When HfSiO4 (F-43m) is calculated with DFT-PBEsol, the volume per atom is 23.0 A^3/atom. Measurements on HfSiO4 (I41/amd) find a volume of 10.73 Å³/atom (diffraction). When Ge3HfO8 (Immm, orthorhombic) (+1.5% uniaxial strain along [010]) is calculated with DFT-PBEsol, the first-shell O bond distance (max.) is 2.041 Å and the strain averaged over the two transverse directions is -0.260 %. When Sn3Ge2C (P3m1) (-2.4% biaxial strain in the (0001) plane) is calculated with rev-vdW-DF2, the volume per atom is 22.4 A^3/atom. We ran DFT (r2SCAN) on HfTiN2 (C2/m, monoclinic) (C2/m order) and found that its volume per atom is 10.6 A^3/atom. We ran optB86b-vdW on P (Cmce, orthorhombic) (+2.4% biaxial strain in the (010) plane) and found that its lowest ω_opt(Γ) (< 0 if imaginary) is 126.3 1/cm. When LiMgZnMn3O8 (R3m, rhombohedral) (-2.25% biaxial strain in the (0001) plane) is calculated with DFT-PBEsol, the unit cell dimension a is 5.588 Å, the unit-cell edge length c is 14.73 Å, the mass density is 4.870 g/cm³, the mean distance to the closest neighbouring atom is 1.900 Å, the shortest bond length from Mg to its first coordination sphere is 2.022 Å and the first-shell Mg bond distance (max.) is 2.031 Å. When cubic BaTiO3 (started as Pm-3m) is calculated with PW91, the calculated lowest direct bandgap is 1.885 eV. Measurements on it find a band gap of 3.41 eV (thermal gap from high-temperature equilibrium conductivity (above 600 C), conductivity minimum vs PO2). We ran DFT-PBEsol on Ca2SrP2O8 (R-3m, rhombohedral) (+3.6% uniaxial strain along [0001], other dimensions held) (remark: doubtful) and found that its reciprocal of the direction-averaged inverse hole effective mass is 1.996 m₀. We ran PBE+D3(BJ) on SnReS4 (P-6m2, hexagonal) and found that its volume per atom is 19.6 A^3/atom. When HfZrO4 (Pc, monoclinic) is calculated with hybrid DFT (HSE06), the calculated lowest direct bandgap is 5.928 eV. We ran DFT-PBEsol on ZrTi7Si8 (Pmmm, orthorhombic) (+2% uniaxial strain along [100], other dimensions held) and found that its DOS near EF (about ±0.4 eV) is 0.593 states/eV per atom and its tension-positive uniaxial stress is 3.296 GPa. When H2O (I4_1/amd, tetragonal) is calculated with r2SCAN+D3(BJ), the ΔEf is -1.07 eV/atom. Measurements on H2O (ice I (hexagonal), P63/mmc) find a formation enthalpy of -292.72 kJ/mol, or -1.0113 eV/atom (273 K). We ran PET-OMat-S+D3(BJ) (machine-learned potential) on Ga4Se3S (R3m) (remark: without LO-TO splitting) and found that its highest-frequency Γ mode without LO–TO splitting is 320 1/cm. Measurements on Ga4Se3S (alloy, P-6m2) find a highest zone-centre phonon of 324.9 cm⁻¹ (300 K, Raman scattering). When Mn2SeSO8 (Amm2, orthorhombic) (+2% biaxial strain in the (001) plane, other dimensions held) is calculated with DFT (r2SCAN) (remark: doubtful), the E_strained − E_unstrained is 4.384 meV per atom. We ran GFN1-xTB (tight binding) on In2Ga3AlN6 (Cm, monoclinic) (-1.5% biaxial strain in the (001) plane) and found that its volume per atom is 13.9 A^3/atom. We ran rev-vdW-DF2 on WCu (P4/mmm, tetragonal) (-3% biaxial strain in the (001) plane) and found that its DOS near EF (about ±0.2 eV) is 0.642 states/eV per atom, its mean carrier speed at the Fermi energy is 5.729 10⁵ m/s and its average in-plane stress (tensile positive) is -9.667 GPa. When WMoS2Se2 (P-6m2) is calculated with PBE+D3(BJ), the compression modulus is 60 GPa. We ran DFT-PBE on Cd2ZnS2Se (P3m1, trigonal) (+1.5% biaxial strain in the (0001) plane) and found that its reciprocal of the direction-averaged inverse hole effective mass is 0.324 m₀. When PdSe2 (Pa-3, cubic) is calculated with DFT-PBEsol, the DOS near EF (about ±0.4 eV) is 0.562 states/eV per atom, the G_Hill is 22.97 GPa, the isotropic Young's modulus in the Voigt–Reuss–Hill (VRH) scheme is 63.80 GPa, the single-crystal elastic constant C11 is 119.8 GPa, the single-crystal elastic constant C12 is 83.19 GPa and the single-crystal elastic constant C44 is 26.74 GPa. We ran DFT-PBE on MnGa4 (Im-3m, cubic) and found that its unit cell dimension a is 5.616 Å, its mass density is 6.260 g/cm³, its mean distance to the closest neighbouring atom is 2.432 Å, its shortest bond length from Ga to its first coordination sphere is 2.432 Å and its first-shell Ga bond distance (max.) is 2.432 Å. When it is measured, a = 5.596 Å (cubic PtHg4 type, 300 K, powder X-ray diffraction). When CaZn3O4 (R3m, rhombohedral) (-1.2% uniaxial strain along [11-20]) is calculated with HSE06+D4, the calculated lowest direct bandgap is 2.671 eV. When GeSi5 (I-4m2, tetragonal) (at 1 GPa) is calculated with Tersoff (force field), the volume per atom is 20.2 A^3/atom. When MnB2 (P6/mmm) (+1.6% biaxial strain in the (0001) plane) is calculated with DFT (LDA), the DOS near EF (about ±0.4 eV) is 0.338 states/eV per atom and the largest local magnetic moment (spin contribution) is 2.008 Bohr magnetons. Experiment gives unstrained MnB2 (P6/mmm) an ordered moment of 2.6 μB (powder, for Mn, neutron diffraction). We ran DFT-PBEsol on GeHfO3 (I4/m, tetragonal) and found that its unit cell dimension a is 12.66 Å, its unit-cell edge length c is 3.844 Å, its mass density is 6.451 g/cm³ and its mean distance to the closest neighbouring atom is 1.913 Å.